Computed values

| Compound | Symmetry | Theory | Result | experimental value |
|---|---|---|---|---|
| TiOCl (titanium(III) oxide chloride) | No. 59 | DFT (LDA) | theoretical band gap 0.00 eV | band gap = 2.0 eV (orthorhombic FeOCl type, optical spectroscopy) |
| Tb3Fe5O12 | Ia-3d | PBE0 | volume 11.9 Å³/atom | volume = 12.02 Å³/atom (diffraction) |